Formula	Space group	Case	Theory	Remark	Result	experiment
cubic perovskite CdRbF3	-	-	SCAN	-	theoretical minimum direct energy gap 5.582 eV	-
hexagonal MoTe2	-	biaxially strained by -2% in the (0001) plane	LDA	without LO-TO splitting	highest Γ-point phonon frequency 295 1/cm	unstrained MoTe2 (P63/mmc): highest zone-centre phonon 290 cm⁻¹ (micro-Raman)
Nb2SeTe3	P3m1	-	optB88-vdW	-	V/N 27 Å³/atom	-
CuPtAsS2	Cmc21, #36	uniaxial strain ε = -1.2% along [010]	r²SCAN	-	unit cell dimension a 3.789 Å; b 15.64 Å; unit-cell parameter c 5.880 Å; crystallographic density Dx 7.581 g/cm³; average nearest-neighbor distance ⟨dNN⟩ 2.286 Å; shortest As–neighbor distance in the first coordination shell 2.274 Å	CuPtAsS2 (Cmc21): a = 3.756, b = 15.876, c = 5.852 Å (diffraction, on the paper's own axes); unstrained CuPtAsS2 (daomanite, Ama2): density 7.57 g/cm³
GaSc3N4	R-3m, #166	biaxially strained by -1.2% in the (0001) plane	MACE-MPA-0+D3(BJ) (machine-learned potential)	-	V/N 11 Å³/atom	-
HfZrCSe	R3m	+1.2% biaxial strain in the (0001) plane	GGA-PBE	doubtful: it includes the strain energy of another functional's geometry	strain energy -4.106 meV atom⁻¹	-
Sn3TaSe8	P2/m, #10	biaxially strained by +0.5% in the (010) plane	r2SCAN+D3(BJ)	-	longest Sn–X distance (X = first-shell neighbor) 2.779 Å; strain perpendicular to the (010) plane -0.147 %	-
ilmenite-type SnMgO3	R-3, #148	-	RPBE	-	average electron effective mass 0.30 m₀	-
MnS	Fm-3m, #225	-	GGA-PBEsol	not the ground state	V/N 15 Å³/atom	volume 17.82 Å³/atom (diffraction)
HfZrNb2O8	Pmm2	-	PW91	-	V/N 11 Å³/atom	-
CuCo	C2/m, #12	-	GGA-PBE	-	ΔHf 0.1 eV/atom	-
Sn2SSe3	P3m1, #156	-	PET-OMAD-S (machine-learned potential)	doubtful: it includes the strain energy of another functional's geometry	ΔHf -0.4 eV/atom	-
MoSeTe	P-6m2, #187	biaxially strained by +2.25% in the (0001) plane	LDA	doubtful: the gap is so narrow that the bands may be inverted	average electron effective mass 0.64 m₀	-
NbAlO4	P-4m2, #115	at a pressure of 2 GPa	optB88-vdW	-	V/N 10 Å³/atom	-
In3GaSb4	Cm	-1.5% biaxial strain in the (001) plane	MACE-MPA-0 (machine-learned potential)	-	strain energy 3.113 meV atom⁻¹; average in-plane stress (σxx + σyy)/2 (tensile > 0) -0.973 GPa	-
Cd3HgS3Se	P3m1, #156	-	LDA (VWN)	doubtful: the gap is so narrow that the bands may be inverted	direction-averaged hole mass mh (harmonic mean) 0.104 m₀	-
FeLiSi2	Cmcm, #63	-	GGA-PBEsol	-	theoretical band-gap energy 0.0 eV	-
1T-HfSe2	-	-	PBE+D3(BJ)	-	incompressibility 37 GPa	-
GaInO3	R-3, #148	biaxially strained by +1% in the (0001) plane	r²SCAN	-	direction-averaged hole mass mh (harmonic mean) 1.962 m₀; strain energy 2.588 meV atom⁻¹; average in-plane stress (σxx + σyy)/2 (tensile > 0) 3.881 GPa	-
GeSi2	C2/m	-3% biaxial strain in the (001) plane	GFN1-xTB (tight binding)	-	strain energy 18.91 meV atom⁻¹; average in-plane stress (σxx + σyy)/2 (tensile > 0) -4.499 GPa	-
BiInGa2O6	R3	+2.4% shear strain between [1-100] and [0001]	CHGNet 0.3.0 (machine-learned potential)	-	strain energy 0.940 meV atom⁻¹; shear stress 0.972 GPa	-
Ga4SeS3	Pm, #6	-	GGA-PBEsol	doubtful	average electron effective mass 0.36 m₀	-
C2GeSi	C2/m, #12	-	vdW-DF-cx	-	ΔHf 0.5 eV/atom	-
Mo6WC7	Cm, #8	biaxially strained by -1% in the (100) plane	GGA-PBE	-	longest W–X distance (X = first-shell neighbor) 2.206 Å; strain perpendicular to the (100) plane 0.518 %	-